Simulation summary

With r2SCAN, we obtain for PdHf18Sn5O48 (#5) a crystal density of 8.92 g/cc, an energy relative to competing phases of 41 meV/atom and a cohesive energy per atom of 6.99 eV atom⁻¹.
Calculations on Rb3K3Sn2O3I4 (#164) with r2SCAN+rVV10 yield a bulk modulus of 22 GPa.
With HSE06, we obtain for Ba2HfSnO6 (Fm-3m) a minimum vertical separation between the two lowest conduction bands near the CBM (HSE06, up to 5 eV) of 0.50 eV.
With r2SCAN, we obtain for WMn4Sn4 (#12) a formation enthalpy of 0.11 eV atom⁻¹.
Calculations on ordered Mg0.5Zn0.5O (#227) with HSE06 yield a calculated E_g of 4.57 eV. When Mg0.5Zn0.5O (alloy, P63mc) is measured, the band gap is 4.5 eV (film).
With r2SCAN0, we obtain for Ba31YO31N (C2/m) a formation enthalpy of -2.71 eV atom⁻¹.
With r2SCAN+D4, we obtain for the (0001) facet of 1T-titanium disulfide a VBM depth below vacuum of 6.08 eV.
With r2SCAN, we obtain for RbZr2Ti4Si10AsTe (Imm2) a crystal density of 4.75 g/cc, an energy relative to competing phases of 44 meV/atom, a cohesive energy per atom of 5.02 eV atom⁻¹ and a density of states at the Fermi level of 0.26 per eV per atom.
Calculations on ordered CaTe0.2Se0.8 (#166) with r2SCAN+rVV10 yield a bulk modulus of 51 GPa.
Calculations on Mo3Pd25In4 (Fm-3m) (compare: mixture) with RPBE against the same mixture relaxed again yield an E_RPBE(compound) − E_RPBE(competing-phase mixture) of 41 meV/atom.
With r2SCAN+U, we obtain for MnGa(PO4)2 (#2) a formation enthalpy of -2.36 eV atom⁻¹.
With r2SCAN, we obtain for erbium pentaphosphate (#62) a bulk modulus of 75 GPa.
With r2SCAN, we obtain for GdAg18Rh5F36 (#2) (remark: the magnetic order is undecided) a magnetic moment per atom of 0.12 μB/atom.
With r2SCAN, we obtain for BaSi2O2N2 (#60) a crystal density of 4.53 g/cc, an energy relative to competing phases of -5 meV/atom and a cohesive energy per atom of 6.09 eV atom⁻¹.
Calculations on W3NiGa2C (#227) with PBEsol yield a formation enthalpy of -0.15 eV atom⁻¹.
With r2SCAN, we obtain for Zr13Nb6C18O2 (#166) a crystal density of 6.85 g/cc, an energy relative to competing phases of 36 meV/atom, a cohesive energy per atom of 7.63 eV atom⁻¹ and a density of states at the Fermi level of 0.23 per eV per atom.
Calculations on Mg3Si4O10(O2) (#2) with r2SCAN+rVV10 yield a formation enthalpy of -2.84 eV atom⁻¹.
Calculations on Ag7ZnMnIn7Te12Se4 (#1) with r2SCAN+rVV10 yield a bulk modulus of 47 GPa.
With HSE06, we obtain for La3Ga3Mo2O12 (#230) a largest atomic magnetic moment of 1.73 Bohr magnetons, a magnetization of 0.00 T and an energy advantage of parallel spin alignment over the best alternative arrangement of -6 meV per magnetic atom.
With r2SCAN+U+rVV10, we obtain for LiCuO2 (#141) a bulk modulus of 103 GPa.
With r2SCAN+rVV10, we obtain for Bi16Te23 (#12) a magnetic moment per atom of 0.00 μB/atom.
Calculations on Na2H3IO6 (#146) with r2SCAN+rVV10 yield an average volume per atom of 10.3 Å3/atom.
Calculations on K2LiCrF6 (Fm-3m) with r2SCAN+U (remark: the magnetic order is undecided) yield a magnetic moment per atom of 0.00 μB/atom.
Calculations on (H3O)2(N2O4)(NO3)2 (#2) with r2SCAN+rVV10 yield a shear modulus of 6 GPa and an elastic modulus (E) of 16 GPa.